According to r2SCAN, Ir2VTi in Cmcm, no. 63 has a largest atom-resolved magnetic moment of 0.90 μB, a saturation magnetisation μ_0M_s of 0.00 T, an absolute value of the spin polarization at EF of 0.00 % and a lowest energy among non-FM spin configurations, referenced to FM of -14 meV per magnetic atom. According to r²SCAN+rVV10, Sn8CoCd7Cu16Te16S16 in Fmm2, no. 42 has a largest atom-resolved magnetic moment of 2.16 μB, a saturation magnetisation μ_0M_s of 0.00 T and a lowest energy among non-FM spin configurations, referenced to FM of -5 meV per magnetic atom. According to r2SCAN, Ti5N4 in I4/m (remark: the magnetic order is undecided) has a largest atom-resolved magnetic moment of 0.15 μB, a saturation magnetisation μ_0M_s of 0.00 T, an absolute value of the spin polarization at EF of 0.00 % and a lowest energy among non-FM spin configurations, referenced to FM of -2.8 meV per magnetic atom. According to r2SCAN, ilmenite TiNiO3 has a largest atom-resolved magnetic moment of 1.62 μB, a saturation magnetisation μ_0M_s of 0.00 T and a lowest energy among non-FM spin configurations, referenced to FM of -5 meV per magnetic atom. Measurements on TiNiO3 (R-3) find an ordered moment of 2.3 μB (for Ni, neutron diffraction) and a saturation moment per atom of 0.446 μB (in a saturating field, 1.5 K, pulsed-field magnetisation). At the r²SCAN0 level, Sn8MnGe7F48 in Fmmm, no. 69 (remark: the magnetic order is undecided) shows a largest atom-resolved magnetic moment of 2.62 μB and a saturation magnetisation μ_0M_s of 0.03 T. At the r²SCAN+U level, CrVO4-type TiPO4 in Cmcm, no. 63 shows a largest atom-resolved magnetic moment of 0.70 μB, a saturation magnetisation μ_0M_s of 0.00 T and a lowest energy among non-FM spin configurations, referenced to FM of -20 meV per magnetic atom. At the r2SCAN level, PtPu in Cmcm, no. 63 (remark: the magnetic order is undecided) shows a largest atom-resolved magnetic moment of 4.89 μB, a saturation magnetisation μ_0M_s of 0.00 T, an absolute value of the spin polarization at EF of 0.00 % and a lowest energy among non-FM spin configurations, referenced to FM of -4 meV per magnetic atom. Experiment gives PtPu (Cmcm) a saturation moment per atom of 0.1 μB (CrB type, approximate, magnetization). At the r²SCAN+U level, La4Ti5Si4O22 in C2/m (remark: the magnetic order is undecided) shows a largest atom-resolved magnetic moment of 0.70 μB, a saturation magnetisation μ_0M_s of 0.05 T and a lowest energy among non-FM spin configurations, referenced to FM of -32 meV per magnetic atom. At the r2SCAN level, Rh2FeU in P4/mmm, no. 123 shows a largest atom-resolved magnetic moment of 2.87 μB, a saturation magnetisation μ_0M_s of 0.28 T and an absolute value of the spin polarization at EF of 80 %. According to r2SCAN, MnHfSi2 in Pbam, no. 55 has a largest atom-resolved magnetic moment of 2.10 μB, a saturation magnetisation μ_0M_s of 0.00 T, an absolute value of the spin polarization at EF of 0.00 % and a lowest energy among non-FM spin configurations, referenced to FM of -39 meV per magnetic atom. According to r²SCAN+U, Ruddlesden-Popper Mn3Ca4O10 has a largest atom-resolved magnetic moment of 2.53 μB, a saturation magnetisation μ_0M_s of 0.00 T and a lowest energy among non-FM spin configurations, referenced to FM of -24 meV per magnetic atom. According to r2SCAN, Gd2MgPtO6 in P21/c has a largest atom-resolved magnetic moment of 6.86 μB, a saturation magnetisation μ_0M_s of 0.00 T and a lowest energy among non-FM spin configurations, referenced to FM of -1 meV per magnetic atom. According to r²SCAN+U, hexagonal MnLiBO3 has a largest atom-resolved magnetic moment of 4.14 μB, a saturation magnetisation μ_0M_s of 0.00 T and a lowest energy among non-FM spin configurations, referenced to FM of -15 meV per magnetic atom. According to r²SCAN+rVV10, Rb2PdF5 in P4/mmm has a largest atom-resolved magnetic moment of 0.42 μB, a saturation magnetisation μ_0M_s of 0.00 T and a lowest energy among non-FM spin configurations, referenced to FM of -63 meV per magnetic atom. At the r2SCAN level, MgFe48Sn15 in Fmm2 shows a largest atom-resolved magnetic moment of 2.81 μB, a saturation magnetisation μ_0M_s of 1.64 T, an absolute value of the spin polarization at EF of 21 % and a lowest energy among non-FM spin configurations, referenced to FM of 36 meV per magnetic atom. According to r²SCAN+U, Al7GaCu4O16 in P2/m, no. 10 has a largest atom-resolved magnetic moment of 0.75 μB, a saturation magnetisation μ_0M_s of 0.00 T and a lowest energy among non-FM spin configurations, referenced to FM of -4 meV per magnetic atom. According to r²SCAN+rVV10, ZnMn7N2 in P4/mmm, no. 123 (remark: the magnetic order is undecided) has a largest atom-resolved magnetic moment of 3.84 μB, a saturation magnetisation μ_0M_s of 1.12 T, an absolute value of the spin polarization at EF of 39 % and a lowest energy among non-FM spin configurations, referenced to FM of -124 meV per magnetic atom. According to r2SCAN, FeMn4C2 in C2, no. 5 has a largest atom-resolved magnetic moment of 3.04 μB, a saturation magnetisation μ_0M_s of 0.57 T and an absolute value of the spin polarization at EF of 19 %. According to r²SCANh, perovskite PdLaO3 has a largest atom-resolved magnetic moment of 0.51 μB and a saturation magnetisation μ_0M_s of 0.14 T. According to r²SCAN+U, NiGa7Mo8O32 in Fmm2 has a largest atom-resolved magnetic moment of 1.66 μB, a saturation magnetisation μ_0M_s of 0.00 T and a lowest energy among non-FM spin configurations, referenced to FM of -12 meV per magnetic atom. According to r2SCAN, InSc16Ge15O56 in R-3m, no. 166 (remark: the magnetic order is undecided) has a largest atom-resolved magnetic moment of 0.09 μB, a saturation magnetisation μ_0M_s of 0.01 T and an absolute value of the spin polarization at EF of 95 %. At the r2SCAN level, YCa in R-3m, no. 166 (remark: the magnetic order is undecided) shows a largest atom-resolved magnetic moment of 0.35 μB, a saturation magnetisation μ_0M_s of 0.10 T, an absolute value of the spin polarization at EF of 10 % and a lowest energy among non-FM spin configurations, referenced to FM of 0.0 meV per magnetic atom. At the r2SCAN level, InBa in Pm-3m, no. 221 shows a largest atom-resolved magnetic moment of 0.44 μB, a saturation magnetisation μ_0M_s of 0.00 T, an absolute value of the spin polarization at EF of 0.00 % and a lowest energy among non-FM spin configurations, referenced to FM of -30 meV per magnetic atom. According to r2SCAN, Al3Pd2U in P6/mmm, no. 191 has a largest atom-resolved magnetic moment of 2.43 μB, a saturation magnetisation μ_0M_s of 0.00 T, an absolute value of the spin polarization at EF of 0.00 % and a lowest energy among non-FM spin configurations, referenced to FM of -53 meV per magnetic atom. Experiment gives Al3Pd2U (P6/mmm) an ordered moment of 0.85 μB (hexagonal, for U).